PET-OMat-S (machine-learned potential) run on TiV4W in No. 216 finished: shear modulus (Hill average) = 46.03 GPa, Young's modulus (Hill average) = 127.3 GPa, elastic constant C11 = 244.5 GPa, elastic constant C12 = 148.0 GPa, elastic constant C44 = 44.62 GPa, Poisson's ratio (Hill average) = 0.382
HSEsol+SOC run on Nb6AgHg3 in Amm2 finished: theoretical band gap = 0.00 eV
PET-OMAD-S (machine-learned potential) run on HgZn2S2Te in No. 156 finished: energy of formation = -0.44 eV/atom
PET-OMat-S (machine-learned potential) run on MgZn3Se3Te in No. 38 finished: energy of formation = -0.78 eV/atom
PBEsol run on SrYAuS3 in C2/m (remark: doubtful) finished: lowest optical phonon at the zone centre (negative if imaginary) = -99.90 cm⁻¹
PET-OMAD-S (machine-learned potential) run on NiCuAsO in No. 129 finished: volume = 15.2 Å³/atom
HSE03 run on Hf3Pd2Al3 in No. 189 finished: volume = 18.4 Å³/atom
LDA run on C5H10N2NiO8 in P-1 finished: largest spin moment on one atom = 1.551 μB
PBEsol run on Y2Ga4ScAlN8 in No. 38 finished: median energy of the optical transitions = 5.787 eV
PBEsol run on Sc2AlN3 in No. 8, in the unit cell of In2AlN3 finished: theoretical smallest direct gap = 2.969 eV
PBEsol run on LiFeS2 in No. 141 finished: volume = 14.3 Å³/atom
HSE06 run on D024 TiPt3 in P63/mmc, +3.38% shear strain between [0001] and [11-20] finished: theoretical band gap = 0.00 eV
PBEsol run on MgCd3SeTe3 in No. 8 finished: bulk modulus = 42 GPa
OFR2 run on Mo2Al3 in No. 139, +2.4% isotropic strain within the (001) plane finished: volume = 15.5 Å³/atom
MS1 run on MnP-type molybdenum monoarsenide in No. 62, -2% isotropic strain within the (001) plane finished: density of states within about 0.2 eV of the Fermi level = 0.504 states/eV per atom
PET-OMat-S (machine-learned potential) run on TaVPt2 in No. 123 finished: volume = 15.4 Å³/atom
PBEsol run on Cu5Ni in No. 123 finished: density of states within about 0.2 eV of the Fermi level = 0.466 states/eV per atom
r2SCAN run on TaTcIrAl in P-43m finished: density = 13.88 g/cm³, mean distance to the nearest neighbour = 2.660 Å, lattice constant a = 6.200 Å
GW (G0W0 from HSE06) run on BaLa2SnO6 in No. 148 finished: theoretical smallest direct gap = 6.022 eV
MS2 run on HfZrTi2Se8, sheet finished: theoretical smallest direct gap = 0.191 eV
CHGNet 0.3.0+D3(BJ) (machine-learned potential) run on C6H6In2Br2Se4 in P-1, at 1 GPa finished: volume = 16.1 Å³/atom
PET-OMat-S (machine-learned potential) run on Ti4Mn3Ru in No. 47, -0.8% isotropic strain within the (001) plane finished: energy relative to the unstrained cell = 1.413 meV/atom, mean in-plane stress, positive in tension = -2.094 GPa
rSCAN run on K2InAsI6 in No. 146 (remark: doubtful: it includes the strain energy of another functional's geometry) finished: energy of formation = -0.97 eV/atom
PBEsol run on CaAg2Ge2 in I4/mmm, +4.5% biaxial strain in the (001) plane, other dimensions held finished: density of states within about 0.2 eV of the Fermi level = 0.320 states/eV per atom, energy relative to the unstrained cell = 33.62 meV/atom, mean in-plane stress, positive in tension = 5.591 GPa
PBEsol run on Cs2WI6 in No. 225 finished: density = 5.668 g/cm³, mean distance to the nearest neighbour = 3.005 Å, lattice constant a = 11.24 Å, mean distance from the W site to its 6 nearest neighbours = 2.728 Å; vs expt.: a = 11.424 Å (single crystal, 296 K, single-crystal X-ray diffraction)
r2SCAN+D4 run on CdHg3MgSe5 in No. 44 finished: volume = 28.5 Å³/atom
MACE-MPA-0 (machine-learned potential) run on SnO2 in I-42d finished: volume = 22.9 Å³/atom; vs expt.: SnO2 (P42/mnm): volume 11.91 Å³/atom (diffraction)
r2SCAN run on HfZr3P4 in No. 156 finished: theoretical band gap = 0.00 eV
HSE06 run on Mg3NbN3 in No. 63 (remark: doubtful) finished: hole mass (harmonic mean over directions) = 0.057 m_e
r2SCAN run on Cd2PtSn in Cmc21, -0.5% uniaxial strain along [001] finished: lattice constant a = 4.014 Å, lattice constant b = 9.810 Å, lattice constant c = 8.537 Å, density = 10.64 g/cm³, mean distance to the nearest neighbour = 2.775 Å, shortest distance from Cd to its first shell of neighbours = 2.815 Å
SG4 run on Au15AgSn4 in No. 123 finished: density of states within about 0.4 eV of the Fermi level = 0.355 states/eV per atom
r2SCAN+SOC run on BaLa5S8 in No. 82 finished: density of states within about 0.4 eV of the Fermi level = 0.618 states/eV per atom